Crystal; Symmetry; Method; Volume [Å³/atom]; experiment
V13O16; Cm; r²SCAN; 9.9; -
AuGaO2; R-3m; r²SCAN; 12.0; -
CuNO3; Pnma; HSE06+D3; 12.3; -
L12 LuAl₃; -; r²SCAN; 18.1; -
InAl₂As₃; P4̄m2; r2SCANh; 24.5; -
orthorhombic FeB₄; -; r²SCAN; 7.1; volume = 7.28 Å³/atom (diffraction)
CdBe₅Se₆; P4̄m2; HSE; 18.7; -
GeAs; Fm-3m; r²SCAN; 19.4; -
ordered Mg₀.₅Zn₀.₅O; P3m1; HSE; 11.9; -
La₃Cu₂GaO₉; P3̄c1; r2SCAN+U; 11.7; -
CuIn₄N₄; P6̄m2; r²SCAN; 16.7; -
Sr₂La₃B₂₄H₄; I4/mmm; r²SCAN; 10.4; -